Simulation summary

| formula | symmetry | case | functional | computed minimum direct band gap [eV] | experimental value |
|---|---|---|---|---|---|
| Al1 B1 N1 P1 | P-6m2, hexagonal | under an applied pressure of 1 GPa | HSE06@PBE | 1.238 | - |
| β-Si3N4 | P63/m | -1.2% biaxial strain in the (0001) plane | WC | 4.302 | unstrained Si3N4 (cubic spinel, Fd-3m): band gap 4.8 eV (powder, soft X-ray absorption and emission spectroscopy) |
| BaTiO3 | Amm2 | - | GW (G₀W₀@LDA) | 4.642 | BaTiO3 (P4mm): smallest direct gap 3.05 eV (298 K, optical absorption) |
| O3 Y2 | Pbcn, orthorhombic | - | HSE06@PBE | 6.205 | O3 Y2 (cubic, Ia-3): band gap 5.6 eV |
| Ga1 N1 | Fm-3m, cubic | using the AlN cell parameters | WC | 4.416 | unstrained Ga1 N1 (wurtzite, P63mc): band gap 3.4 eV (at Γ) |
| ordered W₀.₂₅Mo₀.₇₅S₂ | Pmm2, orthorhombic | +1% equibiaxial strain in (010) | HSE06@PBE | 1.952 | - |
| Au1 Cs3 Te1 | P6₃/mmc, hexagonal | under an applied pressure of 2 GPa | HSE06@PBE | 2.074 | - |
| ScGe2SbTe5 | P3m1 | -0.8% uniaxial strain along [1-100] | DFT-HSE06 | 0.638 | - |